Calculated properties

At the PBE+D3(BJ) level, Bi2Te3 [R-3m] shows a calculated E_gap of 0.2 eV. Measurements on it find a band gap of 0.15 eV (300 K, optical absorption edge).